Computed values

Q: What does PBEsol give for cubic LaFe4P12 (space group Im-3, No. 204) (under biaxial strain of +2.25% in the (001) plane)?
A: The V/N is 14.1 Å^3/atom.
Experiment gives unstrained LaFe4P12 (Im-3) a volume of 14.13 Å³/atom (diffraction).

Q: What does EAM (force field) give for Fe7Co4Ni3 (space group P4mm)?
A: The V/N is 11.4 Å^3/atom.

Q: What does PBE+U give for cubic KGd3F10 (space group Fm-3m, No. 225)?
A: The V/N is 15.0 Å^3/atom.

Task: estimate the PBE result for rhombohedral Ru4Ge3Sn (space group R3, No. 146).
Answer: V/N 15.4 Å^3/atom